Computed values

With LDA, we obtain for ZrTe<sub>2</sub> (space group Pa-3, no. 205) a Voigt–Reuss–Hill shear modulus of 20.95 GPa, an aggregate Young's modulus Y (VRH) of 57.49 GPa, a Voigt-Reuss-Hill Poisson ratio ν<sub>VRH</sub> of 0.372, a polycrystalline longitudinal elastic wave velocity v<sub>l</sub> of 3.940 km s⁻¹, a transverse sound velocity v<sub>t</sub> of the polycrystalline aggregate of 1.780 km s⁻¹ and a θ<sub>D</sub> from the mean sound velocity of 194.5 K.

Calculations on RuV<sub>2</sub>WO<sub>10</sub> (space group Pmn2<sub>1</sub>, no. 31) with PBEsol yield a density of electronic states g(E) within roughly 0.4 eV on either side of the Fermi level of 0.269 states/eV per atom.

Calculations on a two-dimensional crystal of PbSn<sub>3</sub>O<sub>4</sub> (+2.4% uniaxial strain along a shortest lattice vector) with PBEsol yield a lattice parameter a of 4.163 Å, a unit-cell parameter b of 7.027 Å, a mean nearest-neighbor separation of 2.190 Å, a thickness d from the bottommost to the topmost atom of 2.397 Å, a shortest Sn–neighbor distance in the first coordination shell of 2.143 Å and a distance from tin to the furthest atom in its first coordination sphere of 2.296 Å.

With SevenNet-0 (machine-learned potential), we obtain for Rb<sub>2</sub>AuCuO<sub>2</sub> (space group C2/m, no. 12) a mean atomic volume of 26.0 A^3/atom.

With GW (G₀W₀@PBE), we obtain for NaYF<sub>4</sub> (space group R-3m, no. 166) (+1% uniaxial strain along [0001]) a computed direct band gap of 10.15 eV.

With vdW-DF-C09, we obtain for 3C-SiC (space group F-43m) (remark: doubtful: it includes the strain energy of another functional's geometry) a ΔE relative to R3m of -0.92 meV per atom.

Calculations on InP with PBEsol+D3 yield a mean atomic volume of 25.4 A^3/atom. In experiments on it, the volume is 25.41 Å³/atom (diffraction).

With SevenNet-0 (machine-learned potential), we obtain for GeSi<sub>9</sub> (space group I-4, no. 82) an elastic stiffness constant C<sub>44</sub> of 52.40 GPa, a Voigt-Reuss-Hill Poisson ratio ν<sub>VRH</sub> of 0.280, an empirically predicted hardness H<sub>V</sub> of 6.954 GPa, a polycrystalline longitudinal elastic wave velocity v<sub>l</sub> of 7.591 km s⁻¹, a transverse sound velocity v<sub>t</sub> of the polycrystalline aggregate of 4.199 km s⁻¹ and a θ<sub>D</sub> from the mean sound velocity of 507.4 K.

With HSE06@PBE, we obtain for Sn<sub>2</sub>SiS<sub>4</sub> (space group P2<sub>1</sub>/c, no. 14) a computed direct band gap of 2.574 eV. In the lab, it shows a band gap of 2.0 eV (monoclinic).

Calculations on NbSiO<sub>4</sub> (space group I4<sub>1</sub>md, no. 109) with r2SCAN yield a mean atomic volume of 9.7 A^3/atom.

With PBEsol0, we obtain for 1T-SnSe<sub>2</sub> (space group P-3m1, no. 164) (-3% biaxial strain in the (0001) plane) a computed direct band gap of 2.376 eV. Experiment gives unstrained SnSe2 (CdI2 type, P-3m1) a smallest direct gap of 1.97 eV (single crystal, 77 K, allowed direct transitions, optical absorption edge).

With PBEsol, we obtain for TaWMoP<sub>3</sub> (space group P-6m2, no. 187) (P-6m2 order with 0% unlike pairs) a density of electronic states g(E) within roughly 0.4 eV on either side of the Fermi level of 0.374 states/eV per atom and a ΔE relative to the P3m1 configuration of -10.12 meV per atom.

Calculations on VOF (space group P2<sub>1</sub>/c, no. 14) with revTPSS yield a largest local spin magnetic moment μ<sub>spin</sub> of 1.863 μB.

With HSE06@PBE, we obtain for KSbSe<sub>2</sub> (space group P2/c, no. 13) (-1.5% biaxial strain in the (100) plane) a computed direct band gap of 1.828 eV.

With MACE-MPA-0 (machine-learned potential), we obtain for Pt4GeSi (space group Pmmn) (remark: doubtful: it relaxed to a cell whose proportions differ from the given one's by over 8%; without LO-TO splitting) a highest optical phonon frequency at Γ of 371 cm-1.

With PBEsol, we obtain for PbSnSe<sub>2</sub> (space group R-3m, no. 166) (+3.6% uniaxial strain along [11-20], other dimensions held) an elastic strain energy of 10.15 meV per atom and a uniaxial stress σ (positive in tension) of 3.161 GPa.

Calculations on Ge5Si3 (space group Pmm2) (-1.5% uniaxial strain along [100]) with r2SCAN yield a lattice parameter a of 3.885 Å, a unit-cell parameter b of 7.894 Å, a lattice constant c of 5.594 Å, a mass density of 4.330 g cm⁻³, a mean nearest-neighbor separation of 2.397 Å and a shortest Ge–neighbor distance in the first coordination shell of 2.391 Å.

With PET-OMat-S (machine-learned potential), we obtain for AuSbSn<sub>2</sub> (space group P-3m1, no. 164) (remark: without LO-TO splitting) a highest optical phonon frequency at Γ of 107 cm-1.

With SevenNet-0 (machine-learned potential), we obtain for scheelite-type KRuO<sub>4</sub> (+4.5% biaxial strain in the (110) plane) an elastic strain energy of 5.585 meV per atom and a mean in-plane normal stress in the tension-positive convention of 0.953 GPa.

With PBEsol, we obtain for CrMnS4 (space group Cmmm) (remark: not the ground state; doubtful: it includes the strain energy of another functional's geometry) a formation energy of -0.45 eV per atom.

With PBEsol, we obtain for NaLiFe<sub>2</sub>F<sub>6</sub> (space group Amm2, no. 38) (spins alternating (100) planes) a largest local spin magnetic moment μ<sub>spin</sub> of 3.621 μB and an E − E<sub>FM</sub> (reference started ferromagnetic) of -20.59 meV per Fe atom.

With PBE, we obtain for Hf2InC MAX phase (space group P63/mmc) (+1.5% biaxial strain in the (0001) plane) a mean atomic volume of 18.2 A^3/atom.

With MACE-MPA-0 (machine-learned potential), we obtain for In<sub>3</sub>GaP<sub>2</sub>As<sub>2</sub> (space group Cm, no. 8) (+1.6% biaxial strain in the (010) plane) a mean atomic volume of 27.1 A^3/atom.

With PET-OMat-S (machine-learned potential), we obtain for V4CN3 (space group Pm-3m) (-1.2% uniaxial strain along [001]) a mean atomic volume of 8.8 A^3/atom.